DFT results

- NiCo₂Si₆ [Immm], P = 20 GPa: DFT-PBE longest Ni–neighbour distance in the first coordination sphere 2.275 angstrom, ΔV/V -8.919 %
- La₃Si₂ [P4/mbm], P = 4 GPa: DFT (LDA) volume 24.8 Å³/atom
- AlYO₃ [R3̄c], +0.5% isotropic strain within the (0001) plane: TASK theoretical Eg (direct) 6.539 eV
- zinc-blende CuCl: DFT-PBEsol Voigt–Reuss–Hill shear modulus 11.36 GPa, Hill Young's modulus EH 32.12 GPa, C11 70.46 GPa, C12 58.50 GPa, C44 17.42 GPa [experiment: shear modulus 8.78 GPa (zincblende, Hill average from single-crystal stiffnesses, ultrasonic pulse), Young's modulus 24.8 GPa, C11 45.4 GPa (cubic, single crystal, 298 K), C12 36.3 GPa (single crystal, 300 K), C44 13.6 GPa (cubic, single crystal, 298 K)]
- NbMnAs5 [Pnma]: DFT-PBE total magnetic moment per atom 0.40 Bohr magnetons per atom
- AlFe₂Mo [Fm3̄m]: DFT-PBEsol (remark: not the ground state) volume 12.1 Å³/atom
- BaSrTi2O6 [P4/mmm]: DFT-PBE average electron effective mass 0.54 m0
- CrCuO₂ [C2/m]: DFT-PBEsol density ρ 5.850 g/cm3, average nearest-neighbour interatomic distance 1.872 angstrom, unit-cell edge length a 4.922 angstrom, lattice constant b 2.956 angstrom, c-axis lattice parameter 5.961 angstrom, interaxial angle β in the conventional cell 105.0 degrees
- Zn₅MgO₆ [P3̄m1], uniaxial strain ε = -2% along [112̄0]: rigid-ion Morse (force field) E(ε) − E(0) 3.409 meV atom⁻¹, uniaxial stress (tension positive) -6.070 GPa
- S [P3₂21]: DFT-PBEsol theoretical Eg (direct) 2.279 eV
- VAsBr [Cmmm], at 1 GPa: DFT (r2SCAN) total magnetic moment per atom 0.09 Bohr magnetons per atom
- L12 AuAg3 [Pm-3m]: AM05 (remark: doubtful) ⟨vF⟩ 10.75 10⁵ m/s
- Ti₃NbO₈ [C222], -0.5% isotropic strain within the (001) plane: DFT-PBE volume 12.1 Å³/atom
- TiZrBa₂Se₆ [Pmm2]: PET-MAD-S 1.6 (machine-learned potential) volume 27.7 Å³/atom
- wolframite-type WMgO₄ [P2/c], -1% isotropic strain within the (010) plane: DFT-PBEsol average electron effective mass 2.02 m0
- TaFeP₂I₂ [P6̄m2], +0.8% isotropic strain within the (0001) plane: vdW-DF-cx total magnetic moment per atom 0.22 Bohr magnetons per atom